Calculated properties

Calculations on antimony selenide iodide in Pnma, orthorhombic with optB86b-vdW yield an atomic volume of 31.7 A^3/atom. Experimentally, it has a volume of 31.15 Å³/atom (diffraction). Calculations on antifluorite Li2Se in Fm-3m with rVV10 yield an atomic volume of 18.1 A^3/atom. Experiment gives Li2Se (Fm-3m) a volume of 18.05 Å³/atom (diffraction). With B3LYP, we obtain for Sr2Si5N8 in Pmn2_1, orthorhombic an atomic volume of 12.3 A^3/atom. Calculations on chalcopyrite AgInS2 in I-42d with HSE06+D3 yield an atomic volume of 23.7 A^3/atom. In the lab, it shows a volume of 24.16 Å³/atom (diffraction). Calculations on CsDyZnTe3 in Cmcm, orthorhombic with vdW-DF3-opt2 yield an atomic volume of 35.0 A^3/atom. In experiments on it, the volume is 35.46 Å³/atom (153 K, diffraction). Calculations on cerussite (lead(II) carbonate) in Pnma, orthorhombic with DFT (PBEsol) yield an atomic volume of 13.3 A^3/atom. As measured, PbCO3 (Pnma) has a volume of 13.50 Å³/atom (diffraction). With RPBE, we obtain for hcp Tb in P63/mmc an atomic volume of 34.0 A^3/atom. As measured, it has a volume of 32.13 Å³/atom (diffraction). Calculations on iseite (Mn2Mo3O8) with HSE06+D3 (remark: D3 may have made this false) yield an atomic volume of 11.2 A^3/atom. Experimentally, it has a volume of 11.48 Å³/atom (293 K, diffraction). With PET-OMat (a learned potential that was trained on PBE), at its own relaxed structure and not DFT's, we obtain for dicopper antimonide in P4/nmm, tetragonal an atomic volume of 16.5 A^3/atom. Measurements on it find a volume of 16.28 Å³/atom (diffraction). Calculations on B2 LuIr with AM05 yield an atomic volume of 18.2 A^3/atom. Experimentally, it has a volume of 18.50 Å³/atom (diffraction). Calculations on cubic Laves phase PrPt2 with r2SCAN+D4 yield an atomic volume of 19.5 A^3/atom. Experimentally, it has a volume of 19.09 Å³/atom (diffraction). With DFT (PBE), we obtain for KZn4(BO3)3 in P2/c an atomic volume of 13.3 A^3/atom. As measured, it has a volume of 12.70 Å³/atom (diffraction). Calculations on C14 zirconium dialuminide with vdW-DF3-opt2 yield an atomic volume of 17.5 A^3/atom. With AM05, we obtain for iron(II) pyroborate in P-1, triclinic an atomic volume of 9.5 A^3/atom. With rev-vdW-DF2, we obtain for rhombohedral bismuth iron oxide in R3c, rhombohedral an atomic volume of 12.4 A^3/atom. In experiments on BiFeO3 (R3c), the volume is 12.47 Å³/atom (295 K, diffraction). With r2SCANh, we obtain for Li3NiCoMnO6 in C2, monoclinic an atomic volume of 8.3 A^3/atom.